First-principles data

DFT (PBEsol) gives anti-K2NiF4-type Ca₄As₂O (+2% strain along the [001] axis, no transverse cell relaxation) a harmonic mean of the directional hole effective masses of 0.301 m0, an E_strain of 2.881 meV/atom and a uniaxial normal stress (compression negative) of 2.150 GPa.

DFT (PBEsol) gives Cd4SSe2Te in Pm (+0.75% biaxial strain in the (010) plane) an E_strain of 0.674 meV/atom and a direction-averaged in-plane stress σip (positive for tension) of 0.521 GPa.

rev-vdW-DF2 gives Mo4S5SeTe2 in Cm (+0.75% biaxial strain in the (100) plane) an a of 26.67 Å, a b lattice parameter of 3.303 Å, a c-axis lattice parameter of 5.687 Å, a density of 5.940 g/cm³, an average nearest-neighbour interatomic distance of 2.477 Å and a shortest Mo–X distance (X in the first shell) of 2.394 Å.

DFT (PBE) predicts that CSiGe in Cm has a mean bond length between the C site and its 4 nearest neighbours of 1.896 Å.

r2SCAN meta-GGA predicts that zinc-blende CdSe in F-43m has a V/N of 28.9 Å³ per atom. Experiment gives CdSe (P63mc) a volume of 28.05 Å³/atom (diffraction).

DFT-LDA gives ZrTi3O8 in C2/m (at 6 GPa) a V/N of 10.4 Å³ per atom.

PET-OMat-S (machine-learned potential) gives MnFePt₂ in P4/mmm a V/N of 12.9 Å³ per atom.

DFT (PBE) predicts that cesium manganese iodide in P6₃/mmc has a largest local magnetic moment (spin contribution) of 4.224 μB. Experimentally, it has an ordered moment of 3.7 μB (powder, for Mn, neutron diffraction).

DFT (PBEsol) gives HfWO₅ in Pmc2₁ (lattice fixed to that of TiWO₅) (remark: doubtful) a harmonic mean of the directional hole effective masses of 4.236 m0.

HSE06 hybrid DFT predicts that ordered InGa₀.₅Al₀.₅O₃ in R3 has a calculated band gap of 3.82 eV.

rigid-ion Morse (force field) gives zinc metagermanate in C2/c (uniaxial strain ε = +3.6% along [001]) an E_strain of 7.245 meV/atom and a uniaxial normal stress (compression negative) of 5.088 GPa.

DFT-LDA gives CdSnO₂ in P4mm a formation enthalpy of -1.22 eV/atom.

PBE+D3(BJ) gives ordered AlTe₀.₂₅Se₀.₅S₀.₂₅ in P31m a harmonic mean of the directional hole effective masses of 0.432 m0 and an energy difference ΔE with respect to the P3m1 ordered configuration of -26.14 meV/atom.

r²SCAN+rVV10 predicts that ordered Ga₀.₅Al₀.₅Sb in Cm (uniaxial strain ε = +0.8% along [001]) has a calculated minimum vertical band gap of 0.674 eV.

DFT (PBEsol) predicts that KCdSb in P4/nmm (-2% biaxial strain in the (001) plane) (remark: without LO-TO splitting) has a highest-frequency Γ mode without LO–TO splitting of 151 1/cm.

WC gives ZrBeSi in P6₃/mmc (-0.75% (10-10) biaxial strain) a V/N of 14.1 Å³ per atom.

PET-OMAD-S+D3(BJ) (machine-learned potential) predicts that lanthanum yttrium oxide in P3m1 (+1.5% strain along the [0001] axis, no transverse cell relaxation) has a lowest optical-branch frequency at the BZ center (negative for an imaginary mode) of 131.1 1/cm.

DFT (PBEsol) gives B2 CoFe in Pm-3m (at 15 GPa) (remark: doubtful) a DOS spin polarization near EF of -58.70 %.

r2SCAN meta-GGA predicts that PbSnS₂ in R-3m has a V/N of 25.6 Å³ per atom.

SCAN gives Pb₂SeSO₆ in Pm a harmonic mean of the directional hole effective masses of 1.909 m0.

GFN1-xTB (tight binding) gives a 2D form of boron nitride (remark: without LO-TO splitting) a highest-frequency Γ mode without LO–TO splitting of 1254 1/cm.

DFT (PBE) predicts that PtNiGeSi in Pm (-1% (010) biaxial strain) has a distance from Pt to its farthest first-shell neighbor of 2.957 Å and a strain along the (010) plane normal of 1.232 %.

PET-MAD-S 1.6 (machine-learned potential) gives rock-salt strontium sulphide (+2.4% (110) biaxial strain) an E_strain of 10.04 meV/atom and a direction-averaged in-plane stress σip (positive for tension) of 2.370 GPa.

r2SCAN meta-GGA gives PbCdSnH2 in P3m1 a lowest optical-branch frequency at the BZ center (negative for an imaginary mode) of -28.24 1/cm.

MEAM (force field) predicts that hcp iridium in P6₃/mmc (+2% (0001) biaxial strain) has an E_strain of 27.38 meV/atom and a direction-averaged in-plane stress σip (positive for tension) of 14.66 GPa.

DFT (PBEsol) predicts that magnesium metagermanate ilmenite has a density of 4.922 g/cm³, an average nearest-neighbour interatomic distance of 1.902 Å, an a of 4.962 Å, a c-axis lattice parameter of 13.76 Å and a mean bond length between the Ge site and its 6 nearest neighbours of 1.916 Å. When MgGeO3 (R-3) is measured, the density is 4.97 g/cm³ (ilmenite) and a = 4.932, c = 13.723 Å (ilmenite, 40 K, X-ray powder diffraction).

DFT (PBE) gives BaAl2HfO6 in P4/mmm (remark: doubtful: it includes the strain energy of another functional's geometry) a formation enthalpy of -2.80 eV/atom.

DFT (PBE) gives ScIn2AlO6 in Cm (-0.5% uniaxial strain along [100]) a distance from In to its farthest first-shell neighbor of 2.310 Å and a mean strain normal to the load axis of 0.139 %.

DFT-LDA gives GeS2 in Pa-3 (remark: doubtful: it includes the strain energy of another functional's geometry) an energy difference ΔE with respect to the I-42d phase of 294.9 meV/atom.

GW (G₀W₀@PBE) gives ordered In₀.₅Ga₀.₂₅Al₀.₂₅N in Cm (uniaxial strain ε = +2% along [100]) a calculated band gap of 1.30 eV.

r2SCAN meta-GGA predicts that ilmenite-type sodium niobium oxide (remark: doubtful: it includes the strain energy of another functional's geometry) has an energy difference ΔE with respect to the Pm-3m phase of -24.20 meV/atom.

DFT (PBEsol) predicts that CsKBrI in P4mm (+2% biaxial strain in the (100) plane, other dimensions held) has an E_strain of 2.161 meV/atom and a direction-averaged in-plane stress σip (positive for tension) of 0.381 GPa.